Calculated properties

Calculations on CrVO3 (R3c, No. 161) (sheared by +4.5% between the [1-100] and [11-20] axes) with DFT (PBEsol) yield a density of states within about 0.2 eV of the Fermi level of 0.505 states/eV per atom, a spin polarisation near the Fermi level of -100 % and a largest spin moment on one atom of 2.465 μB.

With DFT-LDA, we obtain for Ti4NbN5 (R-3m, No. 166) (+1.5% axial strain in the [0001] direction) a density of states within about 0.2 eV of the Fermi level of 0.394 states/eV per atom, an energy relative to the unstrained cell of 2.599 meV/atom and a uniaxial stress, positive in tension of 6.142 GPa.

Calculations on MnFe3B4 (Pm, No. 6) ((001) in-plane biaxial strain of +2%, no out-of-plane cell relaxation) with DFT-LDA yield a density of states within about 0.2 eV of the Fermi level of 0.670 states/eV per atom, a spin polarisation near the Fermi level of -68.74 % and a largest spin moment on one atom of 1.605 μB.

Calculations on GeSn4C5 (R3m, No. 160) with optB88-vdW yield a density of states within about 0.2 eV of the Fermi level of 0.352 states/eV per atom.

Calculations on alpha-zirconium (+2% axial strain in the [11-20] direction) with r2SCAN meta-GGA yield a density of states within about 0.2 eV of the Fermi level of 0.865 states/eV per atom, a mean Fermi velocity of 3.701 10⁵ m/s, an energy relative to the unstrained cell of 3.420 meV/atom and a uniaxial stress, positive in tension of 2.198 GPa.

Calculations on PbZr2CGe2 (I-4m2, No. 119) with DFT (PBEsol) (remark: doubtful) yield a density of states within about 0.2 eV of the Fermi level of 0.474 states/eV per atom.

Calculations on Au3CuSn4 (P2/m, No. 10) (biaxially strained by -1.6% in the (010) plane) with LAK yield a density of states within about 0.2 eV of the Fermi level of 0.305 states/eV per atom.

With r2SCAN meta-GGA, we obtain for PbHgSeTe (R3m, No. 160) a density of states within about 0.2 eV of the Fermi level of 0.222 states/eV per atom and a mean Fermi velocity of 5.466 10⁵ m/s.

With r2SCAN+SOC, we obtain for TaGe (F-43m) a density of states within about 0.2 eV of the Fermi level of 0.709 states/eV per atom and a mean Fermi velocity of 4.104 10⁵ m/s.

With DFT (PBE), we obtain for TiWNi4 (C2/m) a density of states within about 0.2 eV of the Fermi level of 0.637 states/eV per atom.

With DFT (PBEsol), we obtain for MoIr (R-3m, No. 166) (biaxially strained by +4.5% in the (0001) plane) a density of states within about 0.2 eV of the Fermi level of 0.883 states/eV per atom, a mean Fermi velocity of 5.869 10⁵ m/s, an energy relative to the unstrained cell of 110.7 meV/atom and a mean in-plane stress, positive in tension of 25.04 GPa.

With DFT (PBE), we obtain for TaRuIrCo (Pmmm, No. 47) (+2.4% axial strain in the [010] direction) a density of states within about 0.2 eV of the Fermi level of 0.882 states/eV per atom, a mean Fermi velocity of 3.756 10⁵ m/s, an energy relative to the unstrained cell of 7.030 meV/atom and a uniaxial stress, positive in tension of 6.584 GPa.

With revPBE, we obtain for HfTaNb2N4 (P2/m, No. 10) (under an applied pressure of 10 GPa) a density of states within about 0.2 eV of the Fermi level of 0.363 states/eV per atom.

With PBE+D3, we obtain for Na2CuBiF6 (P4/mmm, No. 123) a density of states within about 0.2 eV of the Fermi level of 0.117 states/eV per atom.

Calculations on Ge2SbAuTe5 (P3m1) (-2% biaxial strain in the (0001) plane) with r2SCAN+rVV10 yield a density of states within about 0.2 eV of the Fermi level of 0.589 states/eV per atom.

Experiment gives Ni (Fm-3m) an ordered moment of 0.6 μB (fcc, for Ni, 0 K, neutron diffraction). Calculations on Ni (Fm-3m) with DFT (PBEsol) yield a density of states within about 0.2 eV of the Fermi level of 1.708 states/eV per atom, a mean Fermi velocity of 2.819 10⁵ m/s, a spin polarisation near the Fermi level of -79.49 % and a largest spin moment on one atom of 0.705 μB.

With LAK, we obtain for YPd2Si2 (I4/mmm) a density of states within about 0.2 eV of the Fermi level of 0.465 states/eV per atom.

With DFT (PBEsol), we obtain for Hf3Zr2CN4 (R3m, No. 160) (biaxially strained by -1% in the (10-10) plane) a density of states within about 0.2 eV of the Fermi level of 0.298 states/eV per atom, an energy relative to the unstrained cell of 3.835 meV/atom and a mean in-plane stress, positive in tension of -5.294 GPa.

With r2SCAN meta-GGA, we obtain for niobium hemicarbide (P-3m1, No. 164) ((0001) in-plane biaxial strain of +1%, no out-of-plane cell relaxation) a density of states within about 0.2 eV of the Fermi level of 0.340 states/eV per atom, an energy relative to the unstrained cell of 4.981 meV/atom and a mean in-plane stress, positive in tension of 5.535 GPa.

With optB86b-vdW, we obtain for half-Heusler MgNiBi a density of states within about 0.2 eV of the Fermi level of 0.488 states/eV per atom and a mean Fermi velocity of 6.623 10⁵ m/s.

Calculations on PdNiGe2 (Pmn21, No. 31) with r2SCAN meta-GGA yield a density of states within about 0.2 eV of the Fermi level of 0.303 states/eV per atom.

Calculations on NbTiC2 (P4/mmm, No. 123) (using the HfTiC2 cell parameters) with DFT (PBE) yield a density of states within about 0.2 eV of the Fermi level of 0.354 states/eV per atom, a mean Fermi velocity of 5.986 10⁵ m/s, a Drude plasma energy (mean over directions) of 5.556 eV, a Drude plasma energy (in the basal plane) of 5.495 eV, a Drude plasma energy (along c) of 5.678 eV and a resistivity times mean free path, ρλ (mean over directions) of 10.12 10⁻¹⁶ Ω m².

With BLYP, we obtain for HfZr2TaN4 (P4mm) (on the lattice of HfZr2VN4) a density of states within about 0.2 eV of the Fermi level of 0.341 states/eV per atom.

With rSCAN, we obtain for breithauptite (nickel monoantimonide) (P63/mmc, No. 194) a density of states within about 0.2 eV of the Fermi level of 0.449 states/eV per atom and a mean Fermi velocity of 6.642 10⁵ m/s.

Calculations on Ta3Ti2C5 (C2/m, No. 12) with DFT (PBEsol) yield a density of states within about 0.2 eV of the Fermi level of 0.309 states/eV per atom.

As measured, Al (Fm-3m) at ambient pressure has a plasma energy of 14.9 eV and a product of resistivity and mean free path of 7.6 10⁻¹⁶ Ω m² (single crystal, by Fuchs' model, residual resistivity against thickness). Calculations on fcc aluminium (under an applied pressure of 16 GPa) with r2SCAN meta-GGA yield a density of states within about 0.2 eV of the Fermi level of 0.300 states/eV per atom, a mean Fermi velocity of 16.05 10⁵ m/s, a Drude plasma energy (mean over directions) of 12.57 eV and a resistivity times mean free path, ρλ (mean over directions) of 5.474 10⁻¹⁶ Ω m².

With DFT (PBEsol), we obtain for HfZr2Nb2N5 (Cm, No. 8) (-1.5% axial strain in the [010] direction) a density of states within about 0.2 eV of the Fermi level of 0.325 states/eV per atom and a uniaxial stress, positive in tension of -6.038 GPa.

Calculations on LiVO2 (R3m) with DFT (PBEsol) (remark: doubtful) yield a density of states within about 0.2 eV of the Fermi level of 0.535 states/eV per atom and a mean Fermi velocity of 2.717 10⁵ m/s.

With revPBE, we obtain for copper(II) sulphide (P42/mmc, No. 131) (biaxially strained by +1% in the (001) plane) a density of states within about 0.2 eV of the Fermi level of 0.423 states/eV per atom, a mean Fermi velocity of 5.824 10⁵ m/s, an energy relative to the unstrained cell of 1.015 meV/atom and a mean in-plane stress, positive in tension of 0.838 GPa.

Calculations on Au2InSb (P21/m) (on the lattice of Ni2InSb) with DFT (PBE) (remark: doubtful) yield a density of states within about 0.2 eV of the Fermi level of 0.367 states/eV per atom.

Calculations on TaSnS4 (P2/m) (on the lattice of TaPtS4) with DFT (PBE) yield a density of states within about 0.2 eV of the Fermi level of 0.385 states/eV per atom.

With r2SCAN meta-GGA, we obtain for Ti2MnIr (P4/mmm) (remark: doubtful) a density of states within about 0.2 eV of the Fermi level of 0.173 states/eV per atom and a mean Fermi velocity of 3.897 10⁵ m/s.